- KNb4O5F (P4/mmm): r2SCAN calculated E_gap 0.0 eV
- ordered V₃In₀.₅Ga₀.₅ (P4/mmm): r2SCAN calculated E_gap 0.3 eV
- Ni₂V₃Si (Fd3̄m): PBEsol calculated E_gap 0.0 eV
- Na₃AlF₆ (trisodium hexafluoroaluminate) (P2₁/c): HSE06 calculated E_gap 9.4 eV
- RbPaS3 (Pm-3m): DD-r²SCANH with spin-orbit coupling calculated E_gap 2.1 eV
- Y₃SbO₆ (I2₁3): HSE06 calculated E_gap 3.5 eV
- NbZrAg₃S₅ (P3), ISPIN = 1: r²SCAN+rVV10 calculated E_gap 0.0 eV
- GeIr2O7 (P21/c): r²SCAN+rVV10 calculated E_gap 0.0 eV
- In₃Y₂N₅ (Cmc2₁): r2SCAN calculated E_gap 1.6 eV
- Mo₃Ni₂O₈ (P6₃mc): HSE06 calculated E_gap 2.8 eV [measured: band gap 1.7 eV (polar hexagonal A2Mo3O8 (kamiokite type), single crystal, optical transmittance)]
- Ta₂IrO₇ (P2₁/c): r²SCAN+rVV10 calculated E_gap 0.0 eV
- Ga₂SrBaSe₅ (Pbca): r2SCAN calculated E_gap 2.3 eV
- BiFe3O6 (Pc): r²SCAN+U+rVV10 calculated E_gap 2.1 eV
- Fe₃LaSr₂O₉ (P3̄c1): r²SCAN+U calculated E_gap 0.3 eV
- CoLaSr₂O₅ (Pna2₁): r²SCAN+U calculated E_gap 1.8 eV
- GaCo₂BiO₅ (P1̄): r²SCAN+U+rVV10 calculated E_gap 1.4 eV
- SnPdNi₂O₅ (Pmm2): r²SCAN+U+rVV10 calculated E_gap 0.0 eV
- MoGe₂ (molybdenum digermanide) (Pnma): r2SCAN calculated E_gap 0.0 eV [measured: MoGe2 (phase not stated): band gap 0 eV (metallic, no gap)]
- Cs2ZnGe4S10 (I-4): DD-RSH-CAM with spin-orbit coupling calculated E_gap 5.0 eV
- MgZr2O5 (Pnma): r²SCAN+rVV10 calculated E_gap 4.7 eV
- RhTiS3 (P1): r²SCAN+rVV10 calculated E_gap 0.0 eV
- AuMnF₃ (Pmma): r²SCAN+U calculated E_gap 1.8 eV
- Pt₄Ni₃ (Immm): r2SCAN calculated E_gap 0.0 eV
- ordered Cs₀.₇₅Na₀.₂₅Au (I4̄3m): r2SCAN calculated E_gap 1.9 eV
- V₆Ti₅O₁₆ (R3̄m): r²SCAN+U calculated E_gap 0.0 eV
- Co₄Si₃ (R3c): r2SCAN calculated E_gap 0.0 eV
- GaPdS₃ (R3̄m): r²SCAN+rVV10 calculated E_gap 0.0 eV
- zinc-blende tin monocarbide: r2SCAN calculated E_gap 1.0 eV
- ordered Sn₀.₅Si₀.₅O₂ (I4̄2m): r²SCAN+rVV10 calculated E_gap 2.2 eV
- GeRuSiO₆ (P2₁/c): r2SCAN calculated E_gap 0.7 eV
- thiospinel manganese thiochromite: HSE06 calculated E_gap 2.2 eV
- Mn₃SrO₄ (Cc): r²SCAN+U calculated E_gap 1.3 eV